DFT (LDA) predicts that Ga4TeSeS2 (Cm, no. 8) (+1% (100) biaxial strain) has a theoretical Eg^dir of 0.537 eV.
GW (G₀W₀@r²SCAN) predicts that SnBr2 (C2/m, no. 12) (with the lattice vectors of SnCl2) has a theoretical Eg^dir of 2.571 eV. Experiment gives unstrained SnBr2 (Pnma) a band gap of 3.4 eV.
SCAN predicts that ScAlN2 (P4/mmm, no. 123) ((001) plane strained biaxially by +2.4%, remaining dimensions unchanged) has a theoretical Eg^dir of 1.220 eV.
DD-RSH-CAM gives Sr2ZnO2Br2 (C2/m) a theoretical Eg^dir of 6.570 eV.
optB88-vdW gives SbGaF6 (R-3) a theoretical Eg^dir of 4.241 eV.
hybrid DFT (HSE06) predicts that GaAl3N4 (P-4m2, no. 115) (-1% (100) biaxial strain) has a theoretical Eg^dir of 4.528 eV. Experimentally, Al0.75Ga0.25N (alloy, wurtzite, P63mc) has a band gap of 5.25 eV (film, 300 K, deep-UV photoluminescence).
evGW0@r²SCAN predicts that InGa2AlAs4 (Pmm2) has a theoretical Eg^dir of 1.485 eV.
DFT (r2SCAN) gives In2Al2P3As (R3m, no. 160) a theoretical Eg^dir of 1.494 eV.